* HgZn3S2Te2 (space group P3m1): GGA-PBEsol (remark: without LO-TO splitting) highest Γ-point phonon frequency 310 cm^-1
* Ca3Sn (space group Pm-3m): DFT-LDA (remark: doubtful: it includes the strain energy of another functional's geometry) E_f -0.48 eV per atom
* In4SSeTe4 (space group Pm): r2SCAN+D3(BJ) E_f -0.46 eV per atom
* Mg3Si2 (space group P4/mbm): DFT-LDA calculated E_gap 0.00 eV
* CdZn2O3 (space group P31m): GGA-PBEsol min. optical phonon freq. at Γ (imag. as negative) 71.17 cm^-1, average lattice thermal conductivity at 300 K 9.645 W/mK, in-plane (⊥ c) lattice thermal conductivity at 300 K 9.876 W/mK, phonon thermal conductivity along the c-axis at 300 K 9.183 W/mK, average lattice thermal conductivity of the isotopically pure crystal at 300 K 10.04 W/mK
* wurtz-stannite AgCd2GaSe4 (space group Pmn21): HISS calculated E_gap 1.97 eV; vs experiment: band gap 1.7 eV (293 K, optical absorption edge)
* In2AlGaTe2Se2 (space group P1): MS0 (remark: doubtful: it includes the strain energy of another functional's geometry) mixing energy relative to In2AlGaSe4 and In2AlGaTe4 in the Cm structure 3.611 meV per atom
* Mn3FeNi2 (space group P4/mmm): GGA-PBEsol (remark: doubtful: it relaxed to a cell whose proportions differ from the given one's by over 8%) single-crystal elastic constant C13 155.7 GPa, single-crystal elastic constant C33 234.7 GPa, single-crystal elastic constant C44 131.6 GPa, maximum atom-resolved spin moment 3.394 Bohr magnetons, isotropic Poisson ratio (VRH) 0.321
* cubic hafnium(IV) nitride, -1.5% [110] uniaxial strain: GW (G0W0 from r2SCAN) calculated E_gap 1.59 eV; vs experiment: unstrained Hf3N4 (I-43d): band gap 2.05 eV (soft X-ray absorption and emission spectroscopy)
* CaZn2GaSi (space group I-4m2): SevenNet-0 (machine-learned potential) (remark: without LO-TO splitting) highest Γ-point phonon frequency 216 cm^-1
* HfIrPtNi (space group Pmmm): MACE-MPA-0 (machine-learned potential) bulk modulus 236 GPa
* NaCl-type indium monotelluride: N12 atomic volume 29.6 Å3/atom; vs experiment: volume 29.22 Å³/atom (diffraction)
* Pt6InSi (space group P4/mmm): HISS+SOC atomic volume 15.0 Å3/atom
* HfPt2Ni (space group P4/mmm): HSE calculated E_gap 0.00 eV
* Rb3RhH6 (space group Fm-3m), -1.6% [110] uniaxial strain: GGA-PBEsol total energy per atom referenced to zero strain 0.457 meV per atom, axial stress under uniaxial loading (tensile positive) -0.578 GPa
* Ti2VGe2Si4 (space group C222): PBEsol+DMFT highest long-lived on-site d-electron moment in the paramagnetic (PM) phase 0.133 Bohr magnetons, maximum instantaneous local moment of a d shell 1.868 Bohr magnetons, mass enhancement factor 1.139
* TiSe (space group P63/mmc), +1% uniaxial strain along [0001]: HSE (remark: without LO-TO splitting) highest Γ-point phonon frequency 273 cm^-1
* Ga3NP2 (space group I-4m2): revPBE0 calculated E_gap 1.81 eV
* Y2C3N6 (space group C2/m), -4.5% (001) biaxial strain: GGA-PBEsol atomic volume 11.6 Å3/atom
* BaLaPd2Ga2 (space group P-3m1): r2SCAN+SOC E_f -0.75 eV per atom
* V3InO6 (space group R3): GGA-PBEsol min. optical phonon freq. at Γ (imag. as negative) 125.7 cm^-1
* NaLiZrSe3 (space group C2/m): GGA-PBEsol E_f -1.31 eV per atom
* Mg2Ag2Ga2Se3S3 (space group P1): optB86b-vdW atomic volume 23.7 Å3/atom
* Sr2LuPO6 (space group Fm-3m), initially in the Fm-3m phase: PET-OMat-S+D3(BJ) (machine-learned potential) atomic volume 11.7 Å3/atom
* TaTiSi (space group I4/mmm): r²SCAN a-axis length 3.610 angstrom, lattice parameter c 14.31 angstrom, volumetric mass density 9.146 g/cm³, mean nearest-neighbour distance 2.608 angstrom, mean Ti–neighbor distance (8 nearest neighbors) 2.592 angstrom
* Pt2Pd2Cd (space group Immm): PET-OMat-S (machine-learned potential) shear modulus (VRH average) 47.64 GPa, E_Hill 130.5 GPa, isotropic Poisson ratio (VRH) 0.370, polycrystalline P-wave velocity 3.967 km s⁻¹, isotropic aggregate VS 1.804 km s⁻¹, Debye characteristic temperature from elastic data 239.1 K
* YZr2Ni (space group P4mm): DFT-LDA DOS near EF (about ±0.2 eV) 1.080 states/eV per atom, avg. Fermi velocity vF 2.872 10⁵ m/s
* Mg3Zr2Ru (space group P4/mmm): DFT-LDA E_f -0.16 eV per atom
* InGa7Sb8 (space group F-43m): r²SCAN highest Γ-point phonon frequency of the simulation cell 218.2 cm^-1, mixing energy relative to InSb and GaSb in the F-43m structure 11.37 meV per atom
* KCdYF6 (space group P312): r²SCAN (remark: without LO-TO splitting) highest Γ-point phonon frequency 449 cm^-1
* MoRh2 (space group P63/mmc): SevenNet-0 (machine-learned potential) E_f -0.23 eV per atom
* RbKCd2As2 (space group P4mm): PET-OMAD-S (machine-learned potential) min. optical phonon freq. at Γ (imag. as negative) 65.60 cm^-1, average lattice thermal conductivity at 300 K 1.531 W/mK, in-plane (⊥ c) lattice thermal conductivity at 300 K 1.942 W/mK, phonon thermal conductivity along the c-axis at 300 K 0.708 W/mK, average lattice thermal conductivity of the isotopically pure crystal at 300 K 1.536 W/mK